Calculated properties

monoclinic Pb6SeTe5 (space group P2/m, No. 10) by r2SCAN => atomic volume 34 Å³ per atom
pyrochlore TaAgO3 by MACE-MPA-0 (machine-learned potential) => atomic volume 15 Å³ per atom [measured: TaAgO3 (R3c): volume = 12.10 Å³/atom (diffraction)]
hexagonal NiSe (space group P63/mmc) by PBEsol => atomic volume 15 Å³ per atom [measured: volume = 15.55 Å³/atom (diffraction)]
tetragonal CoAgAl2 (space group P4/mmm, No. 123) by LDA => atomic volume 13 Å³ per atom